Simulation summary

PdAl₂ in Fm3̄m, substitutional lead on the aluminum site, 3.12% Pb substitution by DFT-r2SCAN -> cell length a 5.929 Å, average of the 4 shortest interatomic distances from the doping site 2.704 Å, relative change in volume per atom 1.338 %
Na2PbMnCl6 in R3, Se substituting for Cl (site 1 of 2), 1 in 24 by DFT-r2SCAN -> cell length a 6.932 Å, unit-cell edge length c 18.68 Å, average of the 4 shortest interatomic distances from the doping site 2.795 Å, relative change in volume per atom 0.202 %
SrMg2Sn4 in P-1 by DFT-r2SCAN -> cell length a 6.502 Å, b-axis length 6.927 Å, unit-cell edge length c 9.152 Å
HfCoP in Pnma by DFT-r2SCAN -> cell length a 6.239 Å, b-axis length 3.654 Å, unit-cell edge length c 7.048 Å; vs lab value: a = 6.295, b = 3.668, c = 7.175 Å (on the paper's own axes)
ordered GaAs₀.₅Sb₀.₅ in Pmn2₁, substitutional zinc on the gallium site (next to 1 As and 3 Sb), 1 out of 16 by DFT-r2SCAN -> cell length a 4.155 Å, b-axis length 8.360 Å, unit-cell edge length c 5.885 Å, average of the 4 shortest interatomic distances from the doping site 2.550 Å, relative change in volume per atom -0.410 %
Pt4Si in P4/nmm by DFT-r2SCAN -> cell length a 3.951 Å, unit-cell edge length c 9.857 Å
AlB2-type chromium diboride in P6/mmm, substitutional beryllium on the chromium site, 1 out of 8 by DFT-r2SCAN -> cell length a 2.961 Å, unit-cell edge length c 3.048 Å, relative change in volume per atom -1.265 %
BaMgAg₂V₂O₈ in P3̄ by DFT-r2SCAN -> cell length a 5.509 Å, unit-cell edge length c 7.216 Å
ordered Sn₀.₁Ge₀.₉ in Cm, substitutional indium on the germanium site (site 4 of 5), 1 out of 27 by DFT-PBEsol -> cell length a 7.093 Å, b-axis length 20.49 Å, unit-cell edge length c 4.094 Å, average of the 4 shortest interatomic distances from the doping site 2.588 Å, relative change in volume per atom 1.381 %
IrRhZnGa in F4̄3m, substitutional palladium on the iridium site, 25% Pd substitution by DFT-r2SCAN -> cell length a 6.004 Å, average of the 8 shortest interatomic distances from the doping site 2.616 Å, relative change in volume per atom 0.337 %
Ti3Nb in Amm2 by DFT-r2SCAN -> cell length a 9.152 Å, b-axis length 3.154 Å, unit-cell edge length c 4.826 Å, theoretical density 5.638 g/cm^3, average nearest-neighbour interatomic distance 2.804 Å, minimum interatomic distance 2.797 Å
TaW5Mo3 in P-1 by DFT-r2SCAN -> cell length a 5.265 Å, b-axis length 7.107 Å, unit-cell edge length c 8.240 Å
Cd2Zn4SeTe5 in P3m1 by DFT-r2SCAN -> cell length a 4.366 Å, unit-cell edge length c 21.59 Å
Mg₂CrCo₃S₈ in R3̄m, substitutional tin on the cobalt site, 1 out of 6 by DFT-r2SCAN (remark: not the ground state) -> cell length a 7.078 Å, unit-cell edge length c 17.30 Å, average of the 6 shortest interatomic distances from the doping site 2.533 Å, relative change in volume per atom 4.209 %
HfMnPd6 in P4/mmm by DFT-r2SCAN -> cell length a 3.952 Å, unit-cell edge length c 7.873 Å
Pt₃Ge₂ in Amm2 by DFT-r2SCAN -> cell length a 7.568 Å, b-axis length 10.52 Å, unit-cell edge length c 12.22 Å
A15 V3Sb in Pm-3n, Sn substituting for Sb, 1 in 8 by DFT-r2SCAN -> cell length a 4.909 Å, average of the 12 shortest interatomic distances from the doping site 2.756 Å, relative change in volume per atom 0.243 %
24R-silicon carbide in R3m, substitutional rhenium on the silicon site (site 6 of 8), 12.5% Re substitution by DFT-r2SCAN -> cell length a 3.070 Å, unit-cell edge length c 62.09 Å, average of the 4 shortest interatomic distances from the doping site 2.045 Å, relative change in volume per atom 2.171 %
Sc₃NiAl₃Si₂ in P6̄2m by DFT-r2SCAN -> cell length a 6.565 Å, unit-cell edge length c 3.960 Å, theoretical density 3.715 g/cm^3, average nearest-neighbour interatomic distance 2.585 Å, minimum interatomic distance 2.518 Å
GeSi₅ in P6₃mc by DFT-PBEsol -> cell length a 3.857 Å, unit-cell edge length c 19.13 Å
Y₂CuNi₃Ge₄ in P4̄m2, substitutional lead on the germanium site (site 2 of 3), 1 out of 12 by DFT-r2SCAN -> cell length a 4.101 Å, unit-cell edge length c 9.720 Å, average of the 4 shortest interatomic distances from the doping site 2.533 Å, relative change in volume per atom 2.515 %
MnGaGe in P4/nmm, Au substituting for Ga, 1 in 8 by DFT-PBEsol -> cell length a 3.864 Å, unit-cell edge length c 5.850 Å, average of the 9 shortest interatomic distances from the doping site 2.680 Å, relative change in volume per atom 1.023 %
La₃Ga₃Al in P1̄, substitutional strontium on the lanthanum site (next to 4 Al and 7 Ga), 1 out of 12 by DFT-PBEsol -> cell length a 4.583 Å, b-axis length 5.998 Å, unit-cell edge length c 13.80 Å, average of the 11 shortest interatomic distances from the doping site 3.292 Å, relative change in volume per atom 1.121 %
Ga₄Al₃As₇ in P1, substitutional lead on the aluminum site (site 2 of 2), 1 out of 6 by DFT-r2SCAN -> cell length a 5.740 Å, b-axis length 7.021 Å, unit-cell edge length c 9.065 Å, average of the 4 shortest interatomic distances from the doping site 2.757 Å, relative change in volume per atom 3.350 %